Simulation summary

Formula & Space group & Method & Result & experimental value \\
\hline
FeO & P21/c & r2SCAN+U & mean atomic volume 10.3 Å³/atom & FeO (R-3m): volume 10.07 Å³/atom (8 K, diffraction) \\
Na3BeICl4 & P4/nmm & DFT-PBE & B$_0$ 19 GPa & - \\
Cu$_5$ScSe$_4$ & I-4, No. 82 & r2SCAN+rVV10 & mean atomic volume 18.6 Å³/atom & - \\
Ca$_3$Be$_{23}$Si$_4$ & P321, No. 150 & DFT (r2SCAN) & ΔE$_f$ 0.00 eV per atom & - \\
GaGeTe (gallium germanium telluride) & R-3m, No. 166 & r2SCAN+rVV10 & calculated E$_g$ 0.51 eV & - \\
LiBaAs & P-6m2, No. 187 & HSEsol & ΔE$_f$ -1.10 eV per atom & - \\
PbBiInTe4 & P3m1 & r2SCAN+rVV10 & magnetization M 0.00 Bohr magnetons per atom & - \\
CeTh$_2$H$_6$ & I4/mmm, No. 139 & r2SCAN+rVV10 & ρ$_{calc}$ 8.22 g/cm3; E$_{coh}$ 4.09 eV per atom & - \\
Ba$_2$CdH$_6$ & Fm-3m, No. 225 & hybrid DFT (HSE06) & calculated E$_g$ 2.53 eV & - \\
ScPt$_2$Al & Fm-3m, No. 225 & DFT (r2SCAN) & rigidity modulus 14 GPa; E-modulus 41 GPa & - \\
ScHfTi & P-6m2 & DFT-PBE & mean atomic volume 20.9 Å³/atom & - \\
NaHgAs & P6$_3$/mmc, No. 194 & DFT-PBE & mean atomic volume 26.3 Å³/atom & - \\
Y$_3$Ni$_3$Sb$_2$Te & Imm2, No. 44 & DFT-PBE & magnetization M 0.00 Bohr magnetons per atom & - \\
CaSiF6 & R-3m & r2SCAN0 & mean atomic volume 10.6 Å³/atom & - \\
cristobalite-type boron phosphate & I-4, No. 82 & QSGW with the vertex & QP energy gap at the vertex-corrected QSGW level 11.77 eV; vertex-corrected QSGW direct band gap 12.02 eV & - \\
HfFe$_5$ & R-3m, No. 166 & DFT (r2SCAN) & mean atomic volume 13.4 Å³/atom & - \\